Formula & Space group & Functional & Formation energy [eV/atom] & observed \\
\hline
KCu$_3$P$_3$O$_8$F$_6$ & C2/c, monoclinic & r²SCAN+U+rVV10 & -2.22 & - \\
tetragonal CaTiO$_3$ perovskite & - & DFT-HSE06 & -3.26 & CaTiO3 (Pnma): formation enthalpy = -1661 kJ/mol (298 K, Kubaschewski's thermochemical tables) \\
Sr2Y2O5 & Cmce & DFT-HSE06 & -3.19 & - \\
Li$_5$NbO$_5$ & C2/m, monoclinic & DFT-r2SCAN & -2.45 & - \\
LaGaSe$_2$ & Pm, monoclinic & DFT-HSE06 & -1.57 & - \\
Tl$_2$Se & P31m, trigonal & HSE06+D3 & -0.36 & Tl2Se (phase not stated): formation enthalpy = -94.1 kJ/mol (298.15 K) \\
Y$_2$O$_2$(O$_2$) & P$\bar{3}$m1, trigonal & r²SCANh & -3.12 & - \\
Na$_7$Cd & Fm$\bar{3}$m, cubic & DFT-r2SCAN & 0.01 & - \\
Ag$_2$HgGeSe$_4$ & I$\bar{4}$, tetragonal & r²SCANh & -0.29 & - \\
Sc4SbTe3 & Cmmm & r²SCAN+rVV10 & -1.27 & - \\
Sn2Sb2Se5 & P-3m1 & DFT-HSE06 & -0.30 & Sn2Sb2Se5 (phase not stated): formation enthalpy = -338.6 kJ/mol (298 K, EMF) \\
Ba$_2$OTe & P4/nmm, tetragonal & HSEsol & -2.40 & - \\